When Co4Ga (I4/m) (-1.2% biaxial strain in the (001) plane) is calculated with r2SCAN meta-GGA (remark: doubtful), the V/N is 11.3 Å³ per atom.
We ran DFT (PBEsol) on Nb8Ti3AlMo4 (Pm-3m, no. 221) and found that its V/N is 16.5 Å³ per atom.
We ran HSE06 hybrid DFT on TiPd5Si (P4/mmm) and found that its V/N is 14.8 Å³ per atom.
We ran HISS on Zr6CBi (R-3, no. 148) and found that its V/N is 21.2 Å³ per atom.
When InAlPBi (P3m1, no. 156) is calculated with PBEsol+D3, the V/N is 28.4 Å³ per atom.
We ran DFT (PBEsol) on TaAgCu (P4/nmm, no. 129) and found that its V/N is 15.4 Å³ per atom.
We ran r2SCAN meta-GGA on Ca2HgO3 (P-3m1, no. 164) and found that its V/N is 14.1 Å³ per atom.
We ran rVV10 on C16H12N8Te2 (P-1) and found that its V/N is 11.2 Å³ per atom.
We ran SCAN on bcc Pt and found that its V/N is 15.0 Å³ per atom. In the lab, Pt (Fm-3m) shows a volume of 15.09 Å³/atom (diffraction).
We ran HSE06 hybrid DFT on Cr5B3 (I4/mcm, no. 140) and found that its V/N is 8.8 Å³ per atom. When it is measured, the volume is 9.18 Å³/atom (diffraction).
When Cu2Al3 (P-3m1, no. 164) (-0.8% biaxial strain in the (10-10) plane) is calculated with DFT (PBEsol), the V/N is 14.4 Å³ per atom.
We ran r2SCAN meta-GGA on La2BiAs (P4/mmm, no. 123) (at 2 GPa) and found that its V/N is 32.3 Å³ per atom.